Simulation summary

HfO8Sn3 [No. 115], [001] axis strained uniaxially by -0.5% by DFT-HSE06 => calculated band gap 4.01 eV
Pd3Sc2Zr [No. 123] by DFT-HSE06 => calculated band gap 0.00 eV
MgPb3Sn2Se6 [P3m1] by r2SCANh (remark: doubtful) => calculated band gap 0.50 eV
NaAgS [P-6m2] by WC => calculated band gap 0.00 eV
SrVF6 [R-3m], +2% biaxial strain in the (11-20) plane, other dimensions held by PBEsol+U => calculated band gap 1.87 eV
AlMgRu [No. 47] by DFT-PBEsol => calculated band gap 0.00 eV
Mg2OS [Pmmn] by ωB97X => calculated band gap 9.44 eV
wurtzite magnesium selenide, ε_biax = +2% in the (0001) plane, all other strains zero by DFT-r2SCAN => calculated band gap 3.10 eV [experiment: unstrained MgSe (zinc blende, F-43m): band gap 4.05 eV (300 K)]
Nb2Se [P4/nmm] by HISS => calculated band gap 0.00 eV
body-centered cubic sodium by HISS => calculated band gap 0.00 eV [experiment: band gap 0 eV (bcc, a metal, no gap)]
BZO (BaZrO3) [No. 140], ε_biax = +3% in the (001) plane, all other strains zero by DSH => calculated band gap 5.69 eV [experiment: unstrained BaZrO3 (perovskite, Pm-3m): band gap 5.0 eV (powder, optical spectroscopy)]
BaCaO2 [Pmma] by DFT-PBEsol => calculated band gap 2.07 eV
dinitrogen monoxide (N2O) [No. 62] by GW (G₀W₀@PBEsol) => calculated band gap 10.68 eV
Li2Ga [Cmcm], -1% uniaxial strain along [010] by DFT-r2SCAN => calculated band gap 0.00 eV
CsRbHCl [R3m], +1.6% biaxial strain in the (0001) plane by GW (G₀W₀@PBE) => calculated band gap 5.47 eV
AuGe2InLa [No. 119], at the lattice parameters of LaAuAgGe2 by HSE12 => calculated band gap 0.00 eV